Ba3SiS5 (Pnma): theory against experiment

### Volume
| source | value | notes |
|---|---|---|
| lab | 27.44 Å³/atom | diffraction |
| r2SCAN+rVV10 | 26.86 Å³/atom | calculated |
| r2SCAN | 27.4 Å³/atom | calculated |

### Density
| source | value | notes |
|---|---|---|
| lab | 4.04 g/cm³ | X-ray diffraction |
| r2SCAN | 4.04 g/cm³ | calculated |
| r2SCAN+rVV10 | 4.12 g/cm³ | calculated |